First-principles data

Crystal & Symmetry & Method & Cell volume per atom [Å3/atom] & experiment \\
\hline
Y2Ta3Ge4 & P21/c & r²SCAN & 18.6 & - \\
monoclinic CaZnAl & C2/m & r²SCAN & 21.5 & - \\
Cu3V4Te8 & R3m & r²SCAN & 24.5 & - \\
MnAu4Sn & P4/mmm & r²SCAN & 18.4 & - \\
tetragonal MgTa$_2$Co$_2$ & P4/mbm & r²SCAN & 15.1 & - \\
orthorhombic K$_2$Na(CO$_3$)(HCO$_3$)·2H$_2$O & Pnma & r2SCAN+rVV10 & 11.2 & - \\
Hf4O & Cmce & r²SCAN & 18.2 & - \\
Ra3Ti2S7 & I4/mmm & r2SCAN+rVV10 & 24.9 & - \\
tetragonal Sr$_2$Pd$_4$Zn$_3$Al & P$\bar{4}$m2 & r²SCAN & 19.7 & - \\
Fe3Ga & Immm & r²SCAN & 12.2 & Fe3Ga (Pm-3m): volume 12.45 Å³/atom (diffraction) \\
monoclinic CoAuSe$_4$ & P2/m & r²SCAN & 20.9 & - \\
orthorhombic Au$_4$In$_2$SnBi & Fmmm & r²SCAN & 23.6 & - \\
monoclinic FeIr$_2$Zn & C2/m & r²SCAN & 13.7 & - \\
monoclinic MnNp$_2$I$_8$ & C2/m & r2SCAN+U+rVV10 & 38.0 & - \\
orthorhombic IrGe$_4$ & Ccce & r²SCAN & 17.3 & - \\
monoclinic C$_3$H$_{14}$Cl$_5$N & Cc & r2SCAN+rVV10 & 12.0 & - \\